r²SCAN gives Sc2TaN3 (P63/mmc, hexagonal) a modulus of elasticity in shear of 197 GPa and a Young's modulus of 473 GPa.
r2SCAN+U gives Fe3GaO4F4 (Pmc21, orthorhombic) a calculated smallest valence-to-conduction band separation at the same k-point of 2.64 eV.
r²SCAN gives Li2SrNiCuN2 (Amm2, orthorhombic) a crystal density of 4.40 g/cm³.
r2SCAN+rVV10 predicts that Fe2SiO3Se (I4/mmm, tetragonal) has a formation energy per atom of -1.76 eV/atom.
r2SCAN+rVV10 predicts that SiO2 (R-3, rhombohedral) has an average volume per atom of 16.5 Å³/atom. Experimentally, SiO2 (P3221) has a volume of 13.03 Å³/atom (diffraction).
r2SCAN+rVV10 predicts that CoGaSb2 (Cm, monoclinic) has a formation energy per atom of -0.01 eV/atom.
r2SCAN+DMFT at 600 K with a fixed double counting predicts that CoBi3 (P2/c, monoclinic) (double counting: fixed, bands: r2scan, kelvin: 600) has a magnetic-ion PDOS normalized to the total DOS at the poorer DMFT gap edge (0 when the gap is absent or determined by a wide band) of 0.00 %.
r2SCAN+U gives NiSc2O5 (P-1, triclinic) a crystal density of 4.18 g/cm³ and an energy relative to competing phases of 83 meV per atom.
AFQMC on the volume (against r2SCAN) gives cubic CsGeI3 an auxiliary-field quantum Monte Carlo correction to the volume of -2.3 %.
r²SCAN gives Sr2LaScO5 (P1, triclinic) a magnetic moment per atom of 0.00 μ_B/atom.
r²SCAN gives PdNbO4 (C2/c, monoclinic) (no spin) a crystal density of 5.75 g/cm³, an atomisation energy per atom of 5.49 eV/atom and an electronic density of states at the Fermi level N(EF) of 0.151 per eV per atom.
r²SCAN gives Cr6Co3NiSi2C2 (Pmm2, orthorhombic) an average volume per atom of 11.2 Å³/atom.